Simulation summary

- body-centered cubic Na: DFT (PBE) atomic volume 36.3 Å³/atom; vs experiment: volume 37.71 Å³/atom (5 K, diffraction)
- IrAu (Pm-3m): BLYP atomic volume 17.3 Å³/atom
- zinc-blende ZnS (F-43m): DFT-LDA atomic volume 18.5 Å³/atom; vs experiment: volume 20.51 Å³/atom (diffraction)
- ZnAl2O4 spinel (Fd-3m), +2.4% strain applied along the [001] axis: rigid-ion Morse (force field) atomic volume 9.4 Å³/atom; vs experiment: unstrained ZnAl2O4 (Fd-3m): volume 9.44 Å³/atom (diffraction)